Simulation summary

| Compound | Space group | Functional | Result | experiment |
|---|---|---|---|---|
| Ba3AsN | P63/mmc | DFT-r2SCAN | high-frequency dielectric constant 8.97 | - |
| InTiTaO6 | Pna2_1 | DFT-r2SCAN | high-frequency dielectric constant 5.00; min ω_opt(Γ) 73 cm-1; highest phonon frequency at Γ with the non-analytical term correction 844 cm-1; average frequency ω_avg of the polar lattice vibrations 246 cm-1 | - |
| α-tin monosulfide | - | DFT-r2SCAN | high-frequency dielectric constant 12.46 | electronic permittivity 14 (single crystal, along c, 300 K, oscillator fit to polarised far-infrared reflectivity) |
| Ga2GeO5 | C2/m | DFT-r2SCAN | high-frequency dielectric constant 3.39; min ω_opt(Γ) 101 cm-1; highest phonon frequency at Γ with the non-analytical term correction 832 cm-1 | - |
| La2BiO4Br | P4mm | DFT-r2SCAN | high-frequency dielectric constant 4.70; min ω_opt(Γ) 53 cm-1; highest phonon frequency at Γ with the non-analytical term correction 545 cm-1; average frequency ω_avg of the polar lattice vibrations 92 cm-1 | - |
| Zn(ClO4)2 | P2_1/c | DFT-r2SCAN | high-frequency dielectric constant 2.55 | - |
| NaVMoO6 | Cm | DFT-r2SCAN | high-frequency dielectric constant 3.95; min ω_opt(Γ) 113 cm-1; highest phonon frequency at Γ with the non-analytical term correction 1028 cm-1; ω_min of the polar optical modes 113 cm-1; static birefringence Δn(0) 1.94 | - |
| Sr2NF | R-3m | DFT-r2SCAN | high-frequency dielectric constant 4.29 | - |
| K2NbO3(OH) | Cm | DFT-r2SCAN | high-frequency dielectric constant 3.63; min ω_opt(Γ) 116 cm-1; highest phonon frequency at Γ with the non-analytical term correction 3776 cm-1; average frequency ω_avg of the polar lattice vibrations 138 cm-1 | - |
| ZnBr3Cl | C2/c | DFT-r2SCAN | high-frequency dielectric constant 4.34 | - |
| calcite-type gallium borate | - | DFT-r2SCAN | high-frequency dielectric constant 3.46; min ω_opt(Γ) 223 cm-1; highest phonon frequency at Γ with the non-analytical term correction 1421 cm-1 | - |
| lead squarate (PbC4O4) | I4/mcm | DFT-r2SCAN | high-frequency dielectric constant 4.45 | - |
| Ba3Nd2Y2O9 | R32 | DFT-r2SCAN | high-frequency dielectric constant 3.96; min ω_opt(Γ) 27 cm-1; highest phonon frequency at Γ with the non-analytical term correction 636 cm-1; average frequency ω_avg of the polar lattice vibrations 38 cm-1 | - |
| thallium tetrachloroaurate (TlAuCl4) | C2/c | DFT-r2SCAN | high-frequency dielectric constant 4.18 | - |
| tetragonal strontium magnesium tungstate | - | DFT-r2SCAN | high-frequency dielectric constant 4.05; min ω_opt(Γ) 28 cm-1; highest phonon frequency at Γ with the non-analytical term correction 853 cm-1 | - |
| beryllium aluminate (BeAl2O4) | R32 | DFT-r2SCAN | high-frequency dielectric constant 2.26; min ω_opt(Γ) 143 cm-1; highest phonon frequency at Γ with the non-analytical term correction 1156 cm-1 | - |